Simulation summary

According to optB88-vdW, tetragonal vanadyl molybdate (VMoO5) [P4/n, tetragonal] has a largest atomic spin magnetic moment of 0.851 μ_B. Measurements on it find an ordered moment of 0.41 μB (for V, 2 K, neutron powder diffraction). At the r2SCAN meta-GGA level, a B_{i}⁰ center in tetragonal ZnSc2Y [P4/mmm, tetragonal] (32 atoms/cell) shows an electronic density of states near the Fermi level (within about 0.4 eV) of 1.121 states/eV per atom. At the r2SCAN meta-GGA level, a V_{F}⁰ center (3-fold site) in orthorhombic Ag2CaGeF8 [Cmmm, orthorhombic] (24 atoms/cell) shows a total magnetization of the cell of 1 μ_B and a largest atomic spin magnetic moment of 0.105 μ_B. According to r2SCAN meta-GGA, tetragonal Pt12FeHf3 [P4/mmm, tetragonal] has a lattice constant a of 3.984 Å and a lattice parameter c of 15.87 Å. At the PBEsol+DMFT level, an Ir_{Co} center (site 2 of 2) in tetragonal NiCo4Si10 [I4/mmm, tetragonal] (25% Ir substitution) shows a maximum long-time d-shell magnetic moment in the paramagnetic phase of 0.062 μ_B and a maximum short-time (τ = 0) d-shell moment of 1.280 μ_B. According to DFT (PBEsol), orthorhombic In3PtLaMg [Pmma, orthorhombic] has an electronic density of states near the Fermi level (within about 0.4 eV) of 0.368 states/eV per atom. According to HSE12s, the (100) surface of FeRhNi2 [I4/mmm] (8.9 Å film) has a work function of 4.1 eV. At the HSE12 level, a sheet of Mo2SeTe3 [P2/m] (2 layers) shows an ionization potential of 5.5 eV.